Simulation summary

Crystal	Symmetry	Case	experimental value	Theory	Remark	Result
copper manganese oxide (CuMnO2)	C2/m	-	a = 5.592, b = 2.883, c = 5.892 Å (on the paper's own axes)	r2SCAN+U	-	lattice parameter along the a axis 5.618 angstrom; cell parameter along the b axis 2.895 angstrom; c-axis length 5.869 angstrom; ∠(a, c) 103.96 deg
wolframite-type MnMoO4	P2/c	-	-	LDA	-	site-resolved spin magnetic moment of Mn 2.05 μ_B
hexagonal WC	P-6m2	-	formation enthalpy = -9.67 kcal/mol (α, 298.15 K)	revPBE	-	ΔH_f -0.1 eV/atom
thallium chloride (TlCl)	Pm-3m	-	smallest direct gap = 3.41 eV (CsCl structure, 4.2 K, X6+ to X6-)	HSEsol	-	calculated E_g (direct) 2.58 eV
zinc-blende ZnSe	F-43m	-	a = 5.667 Å (cubic)	PBE0	-	lattice parameter along the a axis 5.697 angstrom
potassium iron oxide (KFeO2)	Pbca	-	a = 5.577, b = 11.227, c = 15.89 Å (diffraction, on the paper's own axes)	vdW-DF3-opt2	-	lattice parameter along the a axis 5.519 angstrom; cell parameter along the b axis 11.099 angstrom; c-axis length 15.846 angstrom
gadolinium iron oxide (GdFeO3)	Pnma	-	-	PBEsol+U, on the crystal relaxed again in that, with a U of 3.5 eV on Fe	-	maximum phonon frequency at Γ with the non-analytical term correction 621 1/cm
Pb7O7BBr3	C2/c	-	-	BLYP	it relaxed far from the starting structure	ΔH_f -1.4 eV/atom
cyanospinel K2HgC4N4	-	-	-	r²SCAN	-	binding energy per atom relative to free atoms 4.71 eV/atom
monoclinic ZrLi2O3	-	-	-	HSEsol	-	average volume per atom 10 Å3/atom
chalcopyrite AlAgS2	-	-	-	PBEsol	-	ΔH_f -0.8 eV/atom
Nb2CAs MAX phase	P63/mmc	-	a = 3.324 Å (powder, X-ray diffraction)	vdW-DF3-opt2	-	lattice parameter along the a axis 3.323 angstrom; c-axis length 11.933 angstrom
NaBH4	P42/nmc	on the r2SCAN structure	bulk modulus = 22.2 GPa (tetragonal)	RPA	-	K_0 22 GPa
In2Na2SiS6	Cc	-	volume = 24.43 Å³/atom (293 K, diffraction)	PBEsol	-	average volume per atom 25 Å3/atom
L21 FeCo2Si	-	-	a = 5.64 Å (298 K)	AM05	-	lattice parameter along the a axis 5.539 angstrom
reedmergnerite (NaSi3BO8)	-	-	-	r2SCAN+rVV10	-	c33 124 GPa; c44 60.1 GPa; c66 40.4 GPa
CsCl-type RhSc	-	-	volume = 16.45 Å³/atom (diffraction)	PBEsol	-	average volume per atom 16 Å3/atom
Bi2I4O13	P212121	on the r2SCAN structure	-	G0W0 from r2SCAN, plus r2SCAN's shift by spin-orbit coupling	-	calculated band gap E_g 4.6 eV
CsPbI2Br	Pnma	-	-	LAK	-	ΔH_f -1.3 eV/atom
alpha-quartz-type GaAsO4	-	-	formation enthalpy = -240.6 kcal/mol (298 K)	PBE+D3	-	ΔH_f -1.5 eV/atom
spinel Cr2ZnSe4	-	-	saturation moment per atom = 0.8571 μB (spinel, 2 K, magnetisation)	BLYP	-	net magnetic moment μ 0.9 Bohr magnetons per atom
SbF3	Ama2	-	optical gap = 4.3 eV (UV-vis-NIR absorption edge)	HSE06, corrected for spin-orbit coupling	-	calculated band gap E_g 5.7 eV
kyawthuite (BiSbO4)	-	-	b = 4.878 Å (single crystal, single-crystal XRD, on the paper's own axes)	AM05	-	lattice parameter along the a axis 12.033 angstrom; cell parameter along the b axis 4.931 angstrom; c-axis length 5.554 angstrom; ∠(a, c) 104.47 deg
chalcopyrite ZnSiAs2	I-42d	-	-	BLYP	-	average volume per atom 23 Å3/atom